α-quartz silica(0001) surface (P3₂21, trigonal), 7.3 Å film by PW91 → ionisation energy 8.55 eV [lab value: SiO2 (amorphous): ionisation energy = 9.4 eV]
Ga₃AlN₄(010) surface (Cm, monoclinic), 4.7 Å film by DFT (r2SCAN) → electron affinity χ 3.88 eV
Cd₂HgSe₃ (P3m1, trigonal) by DFT (PBE) → volume 30.2 A^3/atom
rutile molybdenum dioxide by DFT (PBEsol) → maximum site-projected spin moment 1.764 μB
Ga₂AlP₃(010) surface (Imm2, orthorhombic), 5.8 Å film by DFT-LDA → theoretical E_gap 0.35 eV
YScN₂ (P4/mmm, tetragonal) by hybrid DFT (HSE06) → theoretical E_gap 0.98 eV
SnSiO₄ (C222₁, orthorhombic), P-on-O substitution (P_O) (site 1 of 2), 6.25% P by DFT (PBEsol) → total spin magnetic moment of the cell 1 μB, maximum site-projected spin moment 0.367 μB
germanium carbide (Cm, monoclinic), Sb-on-Ge substitution (Sb_Ge) (site 5 of 5), 1 in 15 by SevenNet-l3i5 (machine-learned potential) → substitution energy 1.39 eV
niobium(311) surface, 4.0 Å film by DFT (PBEsol) → electron work function 3.97 eV [lab value: work function = 4.29 eV ((311) face)]
In₆AlGaTe₇S (Cm, monoclinic) by DFT (PBE) → c 6.927 Å, interaxial angle β in the conventional cell 90.09 deg, average bond length from Ga to its 4 closest atoms 2.688 Å, average bond length from Al to its 4 closest atoms 2.669 Å
W₂MoCrN₄ (Cm, monoclinic) by DFT (PBEsol) → heat of formation -0.47 eV/atom
rutile-type zirconia (P4₂/mnm, tetragonal) by DFT-LDA (remark: doubtful: it includes the strain energy of another functional's geometry) → heat of formation -3.75 eV/atom [lab value: ZrO2 (baddeleyite, P21/c): formation enthalpy = -1100.6 kJ/mol (298 K)]
TiB (Pnma), (001) surface, 6.8 Å film by DFT (PBE) → electron work function 3.32 eV
HfTa₂Si₆ (C222, orthorhombic), neutral interstitial N (Nᵢ), 36-atom cell by DFT (PBEsol) → electronic density of states near the Fermi level (within about 0.4 eV) 0.277 states/eV per atom
Bi2SbAsS3Te3, sheet by DFT-LDA (remark: doubtful: the cell and its end members may not have kept one structure) → alloy formation energy referenced to the corresponding Bi₂Sb₂S₃Te₃ and Bi₂As₂S₃Te₃ sheets 2.243 meV/atom
Sc₄SSe₃Te₂, atomically thin sheet by DFT (PBE) → ionisation energy 5.46 eV
Pb3SSeTe (P3m1) by DFT (r2SCAN) → theoretical Eg (direct) 0.715 eV
Hf₂ZrCN₂ (Pm, monoclinic) by DFT (PBEsol) → volume 11.8 A^3/atom
CdIn₄As₄S(112̄0) surface (R3m, rhombohedral), 8.7 Å film by hybrid DFT (HSE06) → electron affinity χ 3.98 eV
Sc2AlInO6 (R3) by DFT (PBEsol) → mh* (harmonic average over directions) 1.624 m₀
GeSn₂N₄ (P2₁/m, monoclinic) by DFT (PBEsol) → volume 15.2 A^3/atom
magnesium metasilicate (C2/m, monoclinic), neutral Mg vacancy (V_Mg), 30-atom cell by DFT (PBE) (remark: doubtful) → total spin magnetic moment of the cell 1.999 μB
Hf₃VO₈ (C222, orthorhombic) by DFT (PBEsol) (remark: doubtful) → electronic density of states near the Fermi level (within about 0.4 eV) 0.279 states/eV per atom, spin polarization near the Fermi level 99.04 %
LiF₂H (R3̄m, rhombohedral) by HSE06@PBE → theoretical largest energy gap near the Fermi level 10.27 eV, theoretical energy gap between occupied and unoccupied states 10.27 eV
InGa₂P₂As (I4̄m2, tetragonal), Ge-on-As substitution (Ge_As), 1 in 5 by DFT (PBE) → unit-cell parameter a 4.054 Å, c 17.27 Å, average bond length at the dopant site (4 nearest neighbors) 2.454 Å, ΔV_atom/V_atom 0.189 %
SiSn (R3̄m, rhombohedral), Al-on-Sn substitution (Al_Sn), 25% Al by DFT (r2SCAN) → electronic density of states near the Fermi level (within about 0.4 eV) 0.205 states/eV per atom
InSb3Te6 (Cm) by PBE+D3(BJ) → average spacing between neighboring layers 9.889 Å
TaWN₂ (Pmm2, orthorhombic) by WC → electronic density of states near the Fermi level (within about 0.4 eV) 0.384 states/eV per atom
InGaNSb (P3m1, trigonal) by DFT-LDA (remark: doubtful: it includes the strain energy of another functional's geometry) → heat of formation 0.03 eV/atom
Co3Pd (Pmmm), (110) surface, 6.2 Å film by DFT (PBE) (remark: doubtful: it includes the strain energy of another functional's geometry) → E_surf 1.96 J m-2
RbKCu₆S₄ (Cm, monoclinic) by DFT (PBEsol) → energy of mixing ΔE_mix (reference states: KCu₃S₂ and RbCu₃S₂, both in space group C2/m) 1.615 meV/atom
half-Heusler ScAuSn(110) surface, 4.5 Å film by DFT (PBEsol) → E_surf 1.31 J m-2